Computed values

formula; symmetry; system; functional; mean atomic volume [Å^3/atom]; experiment
Rb2FeTe2; Ibam; -; r2SCAN; 38.5; -
hexagonal KTl₂Ag₃S₃; P6₃/mmc; -; r²SCAN+rVV10; 23.7; -
Ba2FeTeO6; I4/mmm; -; r²SCAN+U; 13.8; -
tetragonal Li₂TlFeO₄; I4̄2m; -; r2SCAN; 12.1; -
Na6OTe2; P-3m1; -; r2SCAN; 23.2; -
SeOF2; Pca21; -; r²SCAN+D4; 15.8; volume = 16.44 Å³/atom (diffraction)
rhombohedral Zr₃N₃SF; R3̄m; -; r²SCAN+rVV10; 13.9; -
CaEu4Br4F6; I4mm; -; r2SCAN; 20.1; -
orthorhombic BrCl; Cmcm; -; r²SCAN+D4; 29.3; -
orthorhombic Al₂RuSe₄; Imma; treated as non-magnetic; r2SCAN; 20.7; -
AcNbO4; Cmc21; -; r2SCAN; 14.2; -
Cu3FeS4; I-42m; -; PBE; 17.8; -
cubic La₃Ag₃Sb₄; I4̄3d; -; r²SCAN+rVV10; 26.3; -
tetragonal Rb₂KCdF₅; P4/mmm; -; r2SCAN; 20.0; -
cubic LaMgZn₂; Fm3̄m; -; r2SCAN; 22.0; -
tetragonal La₂Mn₂SiO₇; P4̄2₁m; -; r2SCAN; 14.1; -